| Formula | Symmetry | System | Functional | Computed bandgap energy [eV] | measured |
|---|---|---|---|---|---|
| monoclinic Sb4SeTe5 | C2/m, no. 12 | (0 1 0) facet, film 4.2 angstroms in thickness | r2SCAN meta-GGA | 1.40 | - |
| rock-salt rubidium hydride | Fm-3m, no. 225 | (1 1 0) facet, film 12.6 angstroms in thickness | GGA-PBEsol | 2.32 | bulk RbH (Fm-3m): optical gap 4.91 eV (at an unstated temperature, by optical transmission) |